DFT results

When the neutral Cr self-interstitial (Cr_i) in TaCr3S8 in R-3m (24-atom supercell) is calculated with AM05, the near-Fermi-level density of states (DOS, window half-width ≈ 0.4 eV) is 0.425 states/eV per atom, the DOS spin polarization near E_F is 63.35 %, the cell spin magnetic moment is 19.38 μ_B and the maximum atom-resolved spin moment is 2.987 μ_B. We ran rev-vdW-DF2 on Pb substituting for Ti in γ-TiAl in P4/mmm (1 in 16) and found that its near-Fermi-level density of states (DOS, window half-width ≈ 0.4 eV) is 0.834 states/eV per atom. We ran PBEsol on Tl2CdGeS4 in I-42m and found that its softest optical mode frequency at q = 0 (negative if unstable) is 24.05 cm⁻¹. When the (100) ScIrGa surface in Pnma (9.5 Å slab) is calculated with PBEsol, the surface energy is 1.62 J/m^2. We ran HSE06 on the (110) surface of MoFe2Pt3 in P4/mmm (3.8 Å film) (remark: doubtful: it includes the strain energy of another functional's geometry) and found that its surface energy is 2.23 J/m^2. We ran vdW-DF3-opt2 on a Sn atom occupying an As lattice site (Sn_As) in Bi4As2Se3 in P-3m1 (on 1 of 8 sublattice sites) and found that its ΔE_sub is 0.96 eV. When a Cd atom occupying a Cu lattice site (Cd_Cu) in Cu2CrGaO4 in C2/m (on 1 of 8 sublattice sites) is calculated with HSEsol, the calculated largest gap near E_F is 1.547 eV, the calculated occupied-unoccupied gap is 0.519 eV, the cell spin magnetic moment is 1 μ_B and the maximum atom-resolved spin moment is 2.586 μ_B. Measurements on CuGa0.5Cr0.5O2 (alloy, rhombohedral delafossite, R-3m) find a band gap of 2.86 eV (film, 10 K, UV-Vis transmittance). We ran PBEsol on Ca2Sr6NiPd in Amm2 and found that its near-Fermi-level density of states (DOS, window half-width ≈ 0.4 eV) is 0.717 states/eV per atom, its modulus of rigidity (Hill average) is 12.16 GPa, its Hill Young's modulus E_H is 29.76 GPa, its maximum phonon frequency at Γ (simulation cell) is 167.5 cm⁻¹, its E_mix (ref. CaSr3Pd and CaSr3Ni, both I4mm) is 0.374 meV/atom and its ν (Hill average) is 0.224. When Y3SnGe3 in Cmcm is calculated with r2SCAN, the volume per atom is 23.1 A^3/atom. We ran HSE06 on a Bi atom occupying a P lattice site (Bi_P) in Ca5SbP2 in Fmmm (on 1 of 8 sublattice sites) and found that its near-Fermi-level density of states (DOS, window half-width ≈ 0.4 eV) is 0.253 states/eV per atom. We ran GAM on the (111) surface of NiGe2 in Fm-3m (13.1 Å film) (remark: doubtful: it includes the strain energy of another functional's geometry) and found that its surface energy is 0.56 J/m^2. When Ta6Nb5 in C2/m is calculated with PBEsol, the volume per atom is 17.6 A^3/atom. When Li12Cu3Se2Br13 in P1 (close pair) is calculated with r2SCAN+D3(BJ) (remark: doubtful: it includes the strain energy of another functional's geometry), the defect pairing energy (negative when pairing is favourable) is 1.129 eV. We ran HSE06 on the (010) InGa4PAs4 surface in Imm2 (6.0 Å slab) and found that its electron affinity χ is 4.60 eV. When the neutral Ba self-interstitial (Ba_i) in Cs2BaSn2Te4 in C2/m (relative to the pure elements, supercell of 27 atoms) is calculated with LDA (remark: doubtful: it includes the strain energy of another functional's geometry), the E_form is -1.02 eV. We ran r2SCAN on Hf substituting for Mo in A15 Mo3Si in Pm-3n (16.7% Hf) and found that its near-Fermi-level density of states (DOS, window half-width ≈ 0.4 eV) is 0.439 states/eV per atom. When the (11-20) CaZnGe surface in P-6m2 (6.3 Å slab) is calculated with PBEsol, the surface energy is 1.16 J/m^2. When a neutral missing Al atom (v_Al) in La3Ga3Al in P-1 (28-atom supercell) is calculated with r2SCAN, the near-Fermi-level density of states (DOS, window half-width ≈ 0.4 eV) is 0.701 states/eV per atom. We ran HSE06 on the (100) surface of PdZn3 in I4/mmm (3.8 Å film) and found that its electron work function is 4.03 eV. We ran r2SCAN on Mo2As3P in P1 and found that its density is 7.506 g/cm3, its mean nearest-neighbour distance is 2.400 Å, its cell length a is 6.037 Å, its cell parameter along the b axis is 6.168 Å, its length of lattice vector c is 6.168 Å and its average distance between each P atom and its closest neighbour is 2.315 Å. We ran DSH on a C atom occupying a N lattice site (C_N) in KTaN2 in I-42d (on 1 of 16 sublattice sites) (remark: doubtful) and found that its calculated largest gap near E_F is 1.786 eV. As measured, undoped KTaN2 (Pbca) has a band gap of 2.5 eV (powder, diffuse reflectance). When the neutral H interstitial (H_i) in Y2Fe3Al in P63/mmc (36-atom supercell) is calculated with PBEsol, the displacement d_max of the most displaced host atom is 0.163 Å. We ran r2SCAN on the (100) CaPtGe surface in Imm2 (8.6 Å slab) and found that its mean nearest-neighbour distance is 2.644 Å, its film thickness (nucleus to nucleus) is 6.688 Å and its shortest interatomic contact is 2.433 Å. We ran r2SCAN on the (100) Nb8Mn surface in I4/mmm (9.7 Å slab) and found that its near-Fermi-level density of states (DOS, window half-width ≈ 0.2 eV) is 1.040 states/eV per atom. When the (100) surface of NbRh2Zn in I4/mmm (4.0 Å film) is calculated with r2SCAN+D3(BJ)-ATM, the near-Fermi-level density of states (DOS, window half-width ≈ 0.2 eV) is 0.965 states/eV per atom. When IrRuRh3Pt2 in Cm is calculated with HSE06, the formation enthalpy is 0.00 eV/atom. We ran r2SCAN on Ta2MoCrN4 in P-6m2 and found that its volume per atom is 9.9 A^3/atom. When a neutral missing In atom (v_In) (site 1 of 2) in CsKIn2I4 in P2/m (32-atom supercell) is calculated with r2SCAN+rVV10, the cell spin magnetic moment is 0.998 μ_B and the maximum atom-resolved spin moment is 0.087 μ_B. We ran PBEsol on a La atom occupying an Y lattice site (La_Y) in Y2CuAs2 in P63/mmc (on 1 of 12 sublattice sites) and found that its near-Fermi-level density of states (DOS, window half-width ≈ 0.4 eV) is 0.316 states/eV per atom. We ran HSE06 on the (010) surface of Sc3CoCu2 in Cmmm (6.7 Å film) and found that its near-Fermi-level density of states (DOS, window half-width ≈ 0.2 eV) is 0.381 states/eV per atom. When the (110) Cs2ScAgF6 surface in Fm-3m (6.3 Å slab) is calculated with HSE06, the electron affinity χ is 2.57 eV. We ran r2SCAN on Cs2NiBi2 in Cmcm and found that its cell length a is 7.903 Å, its cell parameter along the b axis is 14.83 Å, its length of lattice vector c is 6.805 Å, its density is 6.184 g/cm3, its mean nearest-neighbour distance is 3.029 Å and its average distance from Cs to its 2 nearest neighbors is 3.644 Å.